First-principles data

(100)-oriented orthorhombic rubidium difluoroiodate surface (space group Pca2₁), 12.7 Å thick film / DFT (PBEsol) / computed smallest direct gap: 3.932 eV
MgGeN2 (space group I-42d) / DFT-LDA / computed smallest direct gap: 2.995 eV; vs experiment: MgGeN2 (Pna21): band gap = 4.28 eV (film, optical transmittance)
(101̄0)-oriented rhombohedral InSnBr₃ surface (space group R3̄), 4.5 Å thick film / HSE06 hybrid DFT / computed smallest direct gap: 3.658 eV
AlB2P2As (space group C2), (100) surface, 15.4 Å film / vdW-DF3-opt1 / computed smallest direct gap: 0.493 eV
MgZn2SSe2 (space group Imm2), (010) surface, 10.0 Å film / HSE06 hybrid DFT / computed smallest direct gap: 3.068 eV
monoclinic Rb₂CaSn₂Se₄ (space group C2/m) / HSE06 hybrid DFT / computed smallest direct gap: 1.284 eV
monoclinic Ga₂SeTe₂ (space group Cc) / HISS / computed smallest direct gap: 2.326 eV / hole mass (harmonic mean over directions): 0.392 m_e; vs experiment: Ga2SeTe2 (defect zincblende, vacancies without long-range order, F-43m): band gap = 1.27 eV (optical transmission and reflectance)
MgHgZnS3 (space group Imm2) / mTASK / computed smallest direct gap: 2.668 eV